DFT results

Compound	Space group	lab value	Theory	Result
In2 Te4 Y1	R-3m	-	r²SCAN+rVV10	total magnetic moment per atom 0.0 μ_B/atom
Al2 Ba1 O4	P6_3/mcm	-	DFT (r2SCAN)	modulus of elasticity in shear 44 GPa; modulus of elasticity 114 GPa
F6 Li2 Sn1	P-31m	-	r²SCAN+rVV10	total magnetic moment per atom 0.0 μ_B/atom
Al1 Mn1	P4/nmm	-	DFT (r2SCAN)	V/N 14 Å3/atom
CuReO4	Pnma	-	r²SCAN+U+rVV10	modulus of elasticity in shear 15 GPa; modulus of elasticity 40 GPa
CaDyCo2Si2	P4/nmm	-	DFT (r2SCAN)	heat of formation -0.6 eV/atom
Ba7 K1 Sb3 Te3	R3	-	r²SCAN+rVV10	heat of formation -1.6 eV/atom
Al1 Ga3 O6	R-3	Al0.5Ga1.5O3 (alloy, monoclinic beta, C2/m): band gap 5.15 eV (film, XPS energy loss onset)	hybrid DFT (HSE06)	theoretical bandgap 5.3 eV